DFT results

crystal; symmetry; case; theory; remark; vacuum work function [eV]; experiment
hexagonal TaVN2; P-6m2; (11-20) facet, film thickness 8.5 Å; GGA-PBE; -; 4.1; -
bcc Fe; Im-3m; (111) surface, 7.4 Å film; GGA-PBE; -; 3.9; work function = 4.81 eV ((111) face)
monoclinic MoReS4; Pm; 2D form, 2 layers thick; PBE+D3(BJ); -; 4.4; -
gallium bismide; -; film, in (110) orientation,, about 9 Å thick, with phosphorus in place of the outermost bismuth; GGA-PBE; doubtful; 4.6; -
InSb; -; (110) film, about 9 Å thick, with N for the outermost Sb; GGA-PBE; -; 4.7; -
ordered Mg0.25Cd0.75; -; film, in (111) orientation,, about 10 Å thick, with indium in place of the outermost cadmium; PBEsol+SOC; doubtful; 3.9; -
tetragonal TiCd; P4/nmm; (100) facet, film thickness 5.7 Å; r²SCAN; -; 3.7; -
PbSnSe2Te; R3m; sheet, 1 layer; rev-vdW-DF2; doubtful; 5.5; -
PtNi3; -; film, in (111) orientation,, about 8 Å thick, with manganese in place of the outermost platinum; GGA-PBE; -; 4.9; -
orthorhombic ordered TiSi0.5Ge0.5; Pmn21; (100) facet, film thickness 5.5 Å; r²SCAN; -; 4.1; -
3R-tantalum disulphide; -; 2D form, 2 layers thick; DFT-LDA; -; 6.2; TaS2 (P63/mmc): work function = 5.6 eV
trigonal ScGe2SbSe5; P3m1; 2D form, 2 layers thick; DFT-LDA; doubtful; 6.5; -
orthorhombic chromium tetraboride; Immm; (110) facet, film thickness 4.9 Å; GGA-PBEsol; doubtful; 5.3; -
CaPd2Si2; I4/mmm; (100) surface, 4.2 Å film; DFT-LDA; -; 4.0; -
HfSn2STe4Se; -; 2D form; GGA-PBEsol; -; 5.2; -
rhombohedral PbSnSe2; R-3m; (11-20) facet, film thickness 6.4 Å; GGA-PBEsol; -; 4.2; -